{"compound": "Ba3Pb5O8", "space_group": "#107", "method": "rev-vdW-DF2", "remark": "doubtful: it relaxed to a cell whose proportions differ from the given one's by over 8%", "formation energy [eV/atom]": -1.8}
{"compound": "SrPt2In2", "space_group": "C2/m", "method": "BLYP", "remark": "doubtful: it includes the strain energy of another functional's geometry", "formation energy [eV/atom]": -0.7}
{"compound": "barium orthotitanate", "space_group": "#14", "measured": "formation enthalpy = -2243 kJ/mol", "method": "HSE06 hybrid DFT", "formation energy [eV/atom]": -3.1}
{"compound": "La4BBrCl4", "space_group": "#12", "method": "PET-MAD-S 1.6 (machine-learned potential)", "formation energy [eV/atom]": -2.0}
{"compound": "ZrNiSi", "space_group": "#129", "method": "PET-OMat-S (machine-learned potential)", "formation energy [eV/atom]": -0.9}
{"compound": "Ba2Sr2SnS5", "space_group": "Cm", "method": "vdW-DF2", "formation energy [eV/atom]": -2.2}
{"compound": "Mg3Au2Zn", "space_group": "#123", "method": "HSE06 hybrid DFT", "remark": "doubtful: it includes the strain energy of another functional's geometry", "formation energy [eV/atom]": -0.4}
{"compound": "HfNi8", "space_group": "I4/mmm", "method": "HSE06 hybrid DFT", "remark": "doubtful: it includes the strain energy of another functional's geometry", "formation energy [eV/atom]": -0.2}
{"compound": "Y5Pd4Ga", "space_group": "#123", "method": "BEEF-vdW", "remark": "doubtful: it includes the strain energy of another functional's geometry", "formation energy [eV/atom]": -0.8}
{"compound": "MnCu2Zn6", "space_group": "#12", "method": "HSE06 hybrid DFT", "remark": "not the ground state; doubtful: it includes the strain energy of another functional's geometry", "formation energy [eV/atom]": 0.0}
{"compound": "Sn4MgZnO6", "space_group": "#6", "method": "DFT (PBEsol)", "formation energy [eV/atom]": -1.4}
{"compound": "NbNi2", "space_group": "#139", "method": "r2SCAN+rVV10", "remark": "doubtful: it includes the strain energy of another functional's geometry", "formation energy [eV/atom]": -0.2}
{"compound": "NiAu2CuSn2", "space_group": "#71", "method": "DFT (PBEsol)", "formation energy [eV/atom]": -0.1}
{"compound": "Ta5Rh4Pt", "space_group": "#123", "method": "r2SCAN+D3(BJ)+SOC", "remark": "doubtful: it includes the strain energy of another functional's geometry", "formation energy [eV/atom]": -0.5}
{"compound": "Be2SnSiSb2As2", "space_group": "#1", "method": "MS1", "formation energy [eV/atom]": -0.1}
{"compound": "Mg4SeTe3", "space_group": "Amm2", "method": "PET-OMAD-S+D3(BJ) (machine-learned potential)", "formation energy [eV/atom]": -0.8}
{"compound": "Mn3SnC", "space_group": "#63", "method": "r2SCAN meta-GGA", "remark": "doubtful", "formation energy [eV/atom]": -0.1}
{"compound": "TiRhCuSn", "space_group": "F-43m", "method": "optB88-vdW", "remark": "doubtful: it includes the strain energy of another functional's geometry", "formation energy [eV/atom]": -0.3}
{"compound": "MgPb7Se8", "space_group": "#12", "method": "optB88-vdW", "remark": "doubtful: it includes the strain energy of another functional's geometry", "formation energy [eV/atom]": -0.7}
{"compound": "LaPd3Sn", "space_group": "#74", "method": "DFT (PBEsol)", "formation energy [eV/atom]": -0.7}
{"compound": "CaRhBi", "space_group": "#62", "method": "r2SCAN+SOC", "remark": "doubtful: it includes the strain energy of another functional's geometry", "formation energy [eV/atom]": -0.6}
{"compound": "Zr2MoO6", "space_group": "C2/m", "method": "r2SCAN meta-GGA", "formation energy [eV/atom]": -3.1}
{"compound": "Rb2KTcO4", "space_group": "#82", "method": "SCAN+rVV10", "remark": "doubtful: it includes the strain energy of another functional's geometry", "formation energy [eV/atom]": -1.8}
{"compound": "BaSrScTiO6", "space_group": "F-43m", "method": "DFT (PBEsol)", "formation energy [eV/atom]": -3.1}